First-principles data

Measurements on MoO3 (orthorhombic alpha-MoO3, Pnma) find a smallest direct gap of 3.2 eV (nanostructure, diffuse reflectance spectroscopy). DFT-HSE06 gives alpha-MoO3 (space group Pnma) a calculated least direct gap of 4.27 eV.
DFT-r2SCAN gives ErSc₃O₆ (erbium scandium oxide) (space group Ia3̄, no. 206) a formation energy of -3.87 eV/atom.
DFT-r2SCAN gives YSc₂SbTe₂ (space group P6₃/mmc, no. 194) a share of sunlight that a flat surface absorbs of 57 %, a plasmonic quality −ε1/ε2 at 633 nm of 0.00, a reflectance at 633 nm of 31 % and a share of daylight that a film 10 nm thick passes of 52 %.
PBEsol, fully quasi-harmonic predicts that Na₂TmTl₅ intermetallic (space group P4/mmm, no. 123) has a mean linear thermal expansion at 300 K in the full quasi-harmonic approximation by PBEsol of 43.5 10⁻⁶/K.
DFT-PBEsol predicts that Ca₃MgPd₂Cd₄ intermetallic (space group P4/mbm, no. 127) has a formation energy of -0.49 eV/atom.
G0W0@PBE predicts that K₂Sb₂B₂O₇ (space group P3̄m1, no. 164) (start: PBE) has a least direct gap by G0W0 from PBE of 4.97 eV and an excess of the least direct gap over the band gap by G0W0 from PBE of 0.44 eV.
Boltzmann equation in PET-MAD, on a structure that the potential relaxed and DFT didn't gives cubic zirconium oxide sulfide (temperature: 300, grain: 20) a mean lattice thermal conductivity at 300 K by the Boltzmann equation in a learned potential of 8.27 W/(m K), a lattice thermal conductivity in its best direction at 300 K by the Boltzmann equation in a learned potential of 8.27 W/(m K), a lattice thermal conductivity in its worst direction at 300 K by the Boltzmann equation in a learned potential of 8.27 W/(m K), a ratio of the best direction's lattice thermal conductivity to the worst's at 300 K by the Boltzmann equation in a learned potential of 1.00, a mean lattice thermal conductivity with one isotope of each element at 300 K by the Boltzmann equation in a learned potential of 8.45 W/(m K) and a mean width of the phonons, as a share of their frequency, at 300 K by the Boltzmann equation in a learned potential of 0.8 %.
DFT-r2SCAN predicts that LiCuAl₂ intermetallic (space group Cmmm, no. 65) has a density of 3.39 g/cm³, an energy above competing phases of 41 meV/atom, a cohesive energy of 3.37 eV/atom and a states at Fermi level of 0.24 per eV per atom.